* HgCd2S2Se (space group I-4m2): DFT (PBEsol) (remark: doubtful: the gap is so narrow that the bands may be inverted) electron effective mass 0.03 electron masses
* CsRbLi2Br3Cl (space group Amm2): rSCAN electron effective mass 0.41 electron masses
* ZrTiPt2Si2 (space group P-4m2): DFT (LDA) electron effective mass 0.50 electron masses
* Ca2Au3Ga (space group Pmm2): OFR2 volume 22 Å³ per atom
* BaSrRh4Ge2As2 (space group Amm2): hybrid DFT (HSE06) formation energy -0.9 eV per atom
* Li2H6S3O (space group Cm): r²SCAN+D3(BJ) (remark: doubtful: the cell and its end members may not have kept one structure) energy of mixing from LiH3O2 and LiH3S2 in the C2/m structure 57.63 meV/atom
* CoSn (space group P6_3/mmc): hybrid DFT (HSE06) calculated band gap 0.0 eV; vs observed: CoSn (P6/mmm): band gap = 0 eV (metallic, no gap)
* AlGa3SnSb2Te (space group Cm): DFT (r2SCAN) formation energy -0.2 eV per atom
* A15 V3Au (space group Pm-3n), -2.4% (001) biaxial strain: DFT (PBEsol) (remark: doubtful: the average over energy may be far from the value at the Fermi level itself, and can even change the other way) density of states within about 0.2 eV of the Fermi level 1.673 states/eV per atom
* MgZrAuAg (space group F-43m): MS-PBEl volume 19 Å³ per atom
* BaAuSnGe2 (space group I4mm): DFT (PBEsol) volume 24 Å³ per atom
* Cr2Mn3Al (space group P4/mmm), at 10 GPa: DFT (PBEsol) volume 11 Å³ per atom
* TiZrS4 (space group Cm): rVV10 highest zone-centre vibration of the computed cell 348.5 cm⁻¹
* In3Al2AsSb4 (space group R3m): DFT (PBEsol) formation energy -0.1 eV per atom
* Cd2MgTe3 (space group Imm2): DFT (PBEsol) volume 34 Å³ per atom
* Hf2S3Te (space group P3m1): rVV10 lowest optical phonon at the zone centre (negative if imaginary) 21.41 cm⁻¹
* ZnTlAlSe3Te (space group P1), -1.5% (001) biaxial strain: DFT (PBEsol) lowest optical phonon at the zone centre (negative if imaginary) 53.38 cm⁻¹
* anhydrite (CaSO4) (space group Cmcm): DFT (LDA) (remark: doubtful: it includes the strain energy of another functional's geometry) formation energy -2.6 eV per atom; vs observed: formation enthalpy = -1434.5 kJ/mol (298 K, anhydrous)
* Y5In (space group P4/mmm): r²SCAN+rVV10 density of states within about 0.4 eV of the Fermi level 1.282 states/eV per atom
* Li2AgAsS4 (space group I-42m), biaxially strained by +4.5% in the (100) plane, cell otherwise fixed: DFT (PBEsol) static dielectric constant 9
* ScGaAl2N4 (space group Pmm2), biaxially strained by +2% in the (001) plane, cell otherwise fixed: DFT (PBEsol) energy relative to the unstrained cell 10.85 meV/atom, mean in-plane stress, positive in tension 7.208 GPa
* SrAu4P2 (space group R-3m): rVV10 density of states within about 0.2 eV of the Fermi level 0.192 states/eV per atom
* Ca2Sn3O8 (space group C2/m), -2% [010] uniaxial strain: PET-OMAD-S (machine-learned potential) volume 14 Å³ per atom
* LaBiScAlO6 (space group R3): hybrid DFT (HSE06) calculated smallest direct gap 4.083 eV, hole mass (harmonic mean over directions) 1.973 m_e